[DFT-HSE06] Al₄BP₅ in No. 160 (remark: doubtful): mean electron effective mass = 0.23 electron masses
[DFT (LDA)] Sc₂CdGa in No. 225: density of states within about 0.2 eV of the Fermi level = 0.808 states/eV per atom, mean Fermi velocity = 2.561 10⁵ m/s
[DFT-PBEsol] SrGa₂SiN₄ in No. 121: hole mass (harmonic mean over directions) = 1.191 m_e, shear modulus (Hill average) = 73.96 GPa, Young's modulus (Hill average) = 190.1 GPa, elastic constant C11 = 300.4 GPa, elastic constant C12 = 115.6 GPa
[DFT-HSE06] MgAu2Zn in P4/mmm: computed band gap = 0.00 eV
[DFT-PBEsol] BaSr2ZnSi2O8 in P-3m1, -1.5% biaxial strain in the (11-20) plane: volume = 12.8 Å³ per atom
[HSE06+D3(BJ)] WMoS₄ in No. 187, uniaxial [112̄0] strain of -2%: computed band gap = 1.50 eV [experimental value: unstrained WMoS4 (alloy, P63/mmc): band gap 1.4 eV (photoluminescence at ambient conditions)]
[DFT-PBEsol] Nb₂Ge₃ in No. 139, lattice parameters set to W₂Ge₃ values: resistivity at 300 K = 39.8 μΩ cm
[LAK] ZrMoS₄ in No. 6: density of states within about 0.2 eV of the Fermi level = 0.561 states/eV per atom
[DFT-PBEsol] K₂BaSnI₆ in No. 146, [112̄0] axis strained by +1.6%, remaining dimensions unchanged: computed band gap = 2.85 eV
[DFT-HSE06] Rb₂K₃AuO₂Te in No. 25, lattice parameters set to Rb₂K₃AgO₂Te values: computed smallest direct gap = 2.543 eV
[DFT-r2SCAN] Hf2Zn in I4/mmm: resistivity at 300 K = 32.0 μΩ cm
[mBEEF] Nb₂AlMo in No. 123: density of states within about 0.2 eV of the Fermi level = 0.723 states/eV per atom, mean Fermi velocity = 3.471 10⁵ m/s
[GAM] Pt₈Ni₂ZnHg in No. 139: formation energy = -0.08 eV per atom
[SevenNet-0 (machine-learned potential)] Mg₆TiO₈ in No. 225: formation energy = -2.78 eV per atom
[DFT-r2SCAN] Sr₅Se₄Te in No. 71: density = 4.542 g/cm³, mean distance to the nearest neighbour = 3.140 Å, lattice constant a = 4.491 Å, lattice constant b = 6.379 Å, lattice constant c = 22.50 Å, mean distance from the Sr site to its 6 nearest neighbours = 3.183 Å
[PET-OMat-S (machine-learned potential)] Pb₄GeSn₃ in No. 215: volume = 38.6 Å³ per atom